optB88-vdW predicts that cubic PdTe in Fm-3m has a volume of 22.8 Å³ per atom. Experimentally, PdTe (P63/mmc) has a volume of 21.17 Å³/atom (diffraction).
DFT (PBEsol) gives cubic Ti<sub>3</sub>Te in Pm-3n (-1% uniaxial strain parallel to [001]) a volume of 16.8 Å³ per atom.
DFT-LDA predicts that antiperovskite Li<sub>3</sub>SeH (biaxial ε<sub>∥</sub> = -0.5%, (111) plane) has a volume of 11.2 Å³ per atom.
HSEsol gives IrGe in Pnma a volume of 15.1 Å³ per atom. Experiment gives it a volume of 15.37 Å³/atom (diffraction).
GFN1-xTB (tight binding) predicts that cubic Ir<sub>7</sub>Hf in Fm-3m has a volume of 16.4 Å³ per atom.
r2SCAN meta-GGA gives tetragonal RuNiSmGe<sub>2</sub> in I-4m2 (under 3 GPa pressure) a volume of 17.1 Å³ per atom.
r²SCAN+rVV10 predicts that rhombohedral Ge<sub>3</sub>Ga<sub>2</sub>Se<sub>3</sub>Te<sub>3</sub> in R3m has a volume of 24.9 Å³ per atom.
DFT (PBEsol) gives tetragonal AgNb<sub>2</sub> in P4/nmm a volume of 17.3 Å³ per atom.
HSE06+D3 predicts that orthorhombic C<sub>3</sub>S<sub>2</sub> in Cmce has a volume of 23.5 Å³ per atom.
DFT (PBEsol) predicts that trigonal AlZnNi<sub>4</sub>Ti<sub>2</sub> in P-3m1 (-3.6% uniaxial strain parallel to [1-100]) has a volume of 12.7 Å³ per atom.
r2SCAN meta-GGA gives tetragonal Li<sub>2</sub>InNaRb<sub>4</sub>Te<sub>4</sub> in I-42m a volume of 36.8 Å³ per atom.
PET-OMat-S (machine-learned potential) gives tetragonal Ag<sub>4</sub>Cu<sub>4</sub>Ni in I4/mmm a volume of 14.4 Å³ per atom.
vdW-DF-cx predicts that L12 FePd3 in Pm-3m (no spin) has a volume of 13.6 Å³ per atom.
DFT (PBEsol) predicts that WZ AlAs (+2% uniaxial strain parallel to [0001]) has a volume of 23.2 Å³ per atom. In experiments on unstrained AlAs (F-43m), the volume is 22.67 Å³/atom (diffraction).
SOGGA gives tetragonal Al<sub>2</sub>Ir<sub>2</sub>La in I4/mmm a volume of 18.5 Å³ per atom.
SevenNet-0 (machine-learned potential) predicts that Cs2Sr2AsSb in P4mm (remark: doubtful: it relaxed to a cell whose proportions differ from the given one's by over 8%) has a volume of 45.6 Å³ per atom.